{"compound": "L21 Ru2SiTi", "method": "HSE06 hybrid DFT", "calculated band gap [eV]": 0.72, "experiment": "band gap 0.24 eV (polycrystal)"}
{"compound": "scheelite-type potassium perruthenate", "method": "r2SCAN+rVV10", "calculated minimum direct energy gap [eV]": 0.38}
{"compound": "Ba5BiRbSn2", "space_group": "No. 38", "method": "r2SCAN+rVV10", "E_form [eV atom⁻¹]": -0.74}
{"compound": "H3ILiN", "space_group": "No. 36", "method": "optB86b-vdW", "cell volume per atom [Å3/atom]": 16.0}
{"compound": "Ga2MnNi", "space_group": "No. 139", "method": "r2SCAN meta-GGA", "total magnetic moment per atom [μB/atom]": 0.00}
{"compound": "Cl6ReV", "space_group": "No. 58", "method": "r2SCAN+U", "cell volume per atom [Å3/atom]": 27.4}
{"compound": "Rb3P7", "space_group": "P41", "method": "HSE06 hybrid DFT", "calculated minimum direct energy gap [eV]": 3.06, "density ρ [g/cm³]": 2.45, "decomposition energy ΔE_d (compound minus competing phases) [meV per atom]": 23}
{"compound": "In3S4Ta", "space_group": "No. 217", "method": "r2SCAN meta-GGA", "density ρ [g/cm³]": 4.87, "decomposition energy ΔE_d (compound minus competing phases) [meV per atom]": 187, "cohesive energy [eV atom⁻¹]": 4.04}
{"compound": "S2Se2SnTl4", "space_group": "No. 9", "method": "HSE06 hybrid DFT", "calculated minimum direct energy gap [eV]": 2.03}
{"compound": "Li3O3Rh", "space_group": "No. 2", "method": "r2SCAN meta-GGA", "calculated band gap [eV]": 1.93}
{"compound": "Hg4Cd", "space_group": "P213", "method": "r2SCAN meta-GGA", "density ρ [g/cm³]": 11.69, "decomposition energy ΔE_d (compound minus competing phases) [meV per atom]": 33, "cohesive energy [eV atom⁻¹]": 0.56, "density of states at the Fermi energy [per eV per atom]": 0.129}
{"compound": "Br3Cl2InPb2", "space_group": "No. 108", "method": "HSE06 hybrid DFT", "calculated minimum direct energy gap [eV]": 3.41}
{"compound": "barium iodide", "space_group": "No. 164", "method": "r2SCAN meta-GGA", "total magnetic moment per atom [μB/atom]": 0.00}
{"compound": "Fe2OF4", "space_group": "Amm2", "method": "r2SCAN+U", "calculated band gap [eV]": 2.95}
{"compound": "GeMnRh2", "space_group": "No. 139", "method": "r2SCAN meta-GGA", "total magnetic moment per atom [μB/atom]": 1.25, "experiment": "GeMnRh2 (Fm-3m): saturation moment per atom 1.155 μB (saturation magnetisation)"}
{"compound": "F6Mn2Na", "space_group": "No. 12", "method": "DFT (PBE)", "E_form [eV atom⁻¹]": -2.48}
{"compound": "CaCoIn2", "space_group": "No. 63", "method": "r2SCAN meta-GGA", "E_form [eV atom⁻¹]": -0.23}
{"compound": "Li3As", "space_group": "Fm-3m", "method": "DFT (PBE)", "E_form [eV atom⁻¹]": -0.70, "experiment": "Li3As (P63/mmc): formation enthalpy -340 kJ/mol"}
{"compound": "ClH5O2Si2", "space_group": "No. 1", "method": "r2SCAN+D4", "total magnetic moment per atom [μB/atom]": 0.00}
{"compound": "F3NaPb", "space_group": "No. 161", "method": "r2SCAN+rVV10", "total magnetic moment per atom [μB/atom]": 0.00}
{"compound": "K5As2O4(N3)3", "space_group": "P1", "method": "DFT-LDA", "E_form [eV atom⁻¹]": -0.90}
{"compound": "Cs3RbO2", "space_group": "R3m", "method": "HSE06 hybrid DFT", "calculated band gap [eV]": 1.48}
{"compound": "Hg5SCl4", "space_group": "P-1", "method": "r2SCAN+rVV10", "total magnetic moment per atom [μB/atom]": 0.00}
{"compound": "CsNaO6V2", "space_group": "No. 87", "method": "r2SCAN meta-GGA", "E_form [eV atom⁻¹]": -2.48}
{"compound": "lanthanum sulfide iodide", "space_group": "No. 62", "method": "DFT (PBE)", "cell volume per atom [Å3/atom]": 29.4}
{"compound": "Rb2PtI2Cl4", "space_group": "I4/mmm", "method": "HSE06 hybrid DFT", "calculated band gap [eV]": 1.51}
{"compound": "AgCuF6Rb2", "space_group": "No. 225", "method": "HSE06 hybrid DFT", "E_form [eV atom⁻¹]": -2.08}
{"compound": "Co3Fe5", "space_group": "No. 166", "method": "r2SCAN meta-GGA", "E_form [eV atom⁻¹]": -0.18}
{"compound": "LaRh3SiZn", "space_group": "No. 187", "method": "DFT (PBEsol)", "total magnetic moment per atom [μB/atom]": 0.00}
{"compound": "IK3Na2Se4", "space_group": "No. 194", "method": "r2SCAN+rVV10", "total magnetic moment per atom [μB/atom]": 0.00}
{"compound": "UMn2N", "space_group": "P4/nmm", "method": "r2SCAN+rVV10", "E_form [eV atom⁻¹]": -0.66}
{"compound": "manganese antimony nitride", "space_group": "No. 115", "method": "r2SCAN meta-GGA", "calculated band gap [eV]": 0.00}